With r2SCAN+U, we obtain for AgCo(SeO3)2 in R3 a bulk elastic modulus of 39 GPa.

Calculations on orthorhombic Fe₂S₃ in Cmc2₁, orthorhombic with r2SCAN+rVV10 yield a bulk elastic modulus of 29 GPa.

With r2SCAN, we obtain for CrN2 in P-6m2 a bulk elastic modulus of 347 GPa. In experiments on CrN2 (P63/mmc), the bulk modulus is 286 GPa (in situ high-pressure X-ray diffraction).

With r2SCAN, we obtain for MnVWTe6 in P3m1 a bulk elastic modulus of 23 GPa.

With r2SCAN, we obtain for post-perovskite F₃NaNi a bulk elastic modulus of 77 GPa.

With r2SCAN, we obtain for tetragonal ordered MnHg₀.₅Cd₀.₅ in P4/mmm, tetragonal a bulk elastic modulus of 81 GPa.

With r2SCAN, we obtain for rhombohedral Ba₄Mo₂O₁₂Re in R-3m, rhombohedral a bulk elastic modulus of 121 GPa.

With r2SCAN+U, we obtain for CuFeRh2O5 in P-6m2 a bulk elastic modulus of 201 GPa.

With r2SCAN+U, we obtain for monoclinic Mg₁₇Mn₃O₂₅V₅ in Cm, monoclinic a bulk elastic modulus of 169 GPa.

With r2SCAN, we obtain for tetragonal CoFeGe₂Mg₂ in P-4m2, tetragonal a bulk elastic modulus of 81 GPa.

With r2SCAN+U, we obtain for orthorhombic BCr₃O₆ in Pnma, orthorhombic a bulk elastic modulus of 219 GPa.

Calculations on 2H-BaNiO3 in P63/mmc with r2SCAN yield a bulk elastic modulus of 99 GPa.

With r2SCAN, we obtain for beta-Mg₂O₄Si a bulk elastic modulus of 172 GPa. Experiment gives Mg2O4Si (Imma) a bulk modulus of 174 GPa (beta).

With PBEsol, we obtain for ScVN2 in I41/amd a bulk elastic modulus of 248 GPa.

With r2SCAN+rVV10, we obtain for rhombohedral InSb in R-3m, rhombohedral a bulk elastic modulus of 43 GPa. Experiment gives InSb (F-43m) a bulk modulus of 46.7 GPa (298 K, from single-crystal elastic constants).

Calculations on monoclinic MgO₃Si in P2₁/c, monoclinic with r2SCAN yield a bulk elastic modulus of 78 GPa. As measured, MgO3Si (perovskite, Pnma) has a bulk modulus of 258 GPa (powder, isothermal, pressure derivative assumed 4, static compression).

With r2SCAN+rVV10, we obtain for orthorhombic NbS₄V in Pmmn, orthorhombic a bulk elastic modulus of 47 GPa.

With r2SCAN, we obtain for orthorhombic FeSiW in Pnma, orthorhombic (NM calculation) a bulk elastic modulus of 291 GPa.

Calculations on hexagonal AgCs₃O in P6₃/mmc, hexagonal with r2SCAN yield a bulk elastic modulus of 8 GPa.

Calculations on Zn7FeScO10 in Pm with r2SCAN+U yield a bulk elastic modulus of 157 GPa.

Calculations on rhombohedral As₂Ba₃Mn₂Te₂ in R-3m, rhombohedral with r2SCAN+rVV10 yield a bulk elastic modulus of 42 GPa.

With r2SCAN+U, we obtain for monoclinic WO2 in P21/c a bulk elastic modulus of 243 GPa.

With r2SCAN, we obtain for rhombohedral MgN₆W₃ in R3m, rhombohedral a bulk elastic modulus of 326 GPa.

Calculations on tetragonal Ca₇Co₈LaN₈ in I-4m2, tetragonal with r2SCAN yield a bulk elastic modulus of 106 GPa.